According to HSE06@PBE, Al2AsInP2 in No. 119 has a computed electronic band gap of 2.18 eV.
According to GW (G0W0@PBE), zinc-blende BP in F-43m has a computed electronic band gap of 1.91 eV. In the lab, it shows a band gap of 2.0 eV (298 K).
At the GGA-PBEsol level, B8N7P in No. 156 shows a computed electronic band gap of 2.92 eV.
At the HSEsol level, SeZn (-1% biaxial strain in the (111) plane) shows a computed electronic band gap of 2.40 eV. Measurements on unstrained SeZn (F-43m) find a band gap of 2.67 eV (300 K, direct).
According to WC, AlAs (-1.6% biaxial strain in the (110) plane) has a computed electronic band gap of 1.09 eV. As measured, unstrained AlAs (cubic, F-43m) has a band gap of 2.16 eV (indirect).
At the PBE0 level, Al4AsBi3 in No. 115 shows a computed electronic band gap of 1.30 eV.
At the HSE06@PBE level, wurtzite CSi (+3% biaxial strain in the (0001) plane) shows a computed electronic band gap of 3.27 eV. Experimentally, unstrained CSi (2H, P63mc) has a band gap of 3.3 eV (298 K, indirect, approximate).
At the GLLB-SC level, CdAs2O6 in P-31m shows a computed electronic band gap of 3.95 eV.
At the GGA-PBEsol level, HfOS in No. 198 shows a computed electronic band gap of 2.74 eV.
At the r2SCAN+rVV10 level, AsGaPSc in No. 160 (on the lattice of InGaPAs) shows a computed electronic band gap of 1.17 eV.
According to GLLB-SC, GaAl3N4 in I-42m (-1.5% biaxial strain in the (100) plane) has a computed electronic band gap of 5.56 eV. As measured, Al0.75Ga0.25N (alloy, wurtzite, P63mc) has a band gap of 5.25 eV (film, 300 K, deep-UV photoluminescence).
According to HSE06@PBE, cubic K2SiF6 in Fm-3m has a computed electronic band gap of 9.80 eV. In experiments on it, the optical gap is 9.6 eV (powder, 7.3 K, exciton peak in synchrotron VUV luminescence excitation spectrum).
At the GW (G0W0@PBE) level, hexagonal diamond Si in No. 194 (+0.5% uniaxial strain along [11-20]) shows a computed electronic band gap of 0.89 eV. In the lab, unstrained Si (4-layer polytype, P63/mmc) shows a band gap of 1.2 eV (optical transmission).
At the PBEsol0 level, NaCl-type IRb shows a computed electronic band gap of 5.52 eV. In the lab, it shows a band gap of 6.24 eV (from Wannier series limit, n=1 and 2 lines, optical exciton series).
At the HSE06 hybrid DFT level, rocksalt MgSe shows a computed electronic band gap of 2.69 eV. Experimentally, MgSe (zinc blende, F-43m) has a band gap of 4.05 eV (300 K).
At the HSE06 hybrid DFT level, Hg2STe in No. 115 (on the lattice of Cd2STe) shows a computed electronic band gap of 0.00 eV.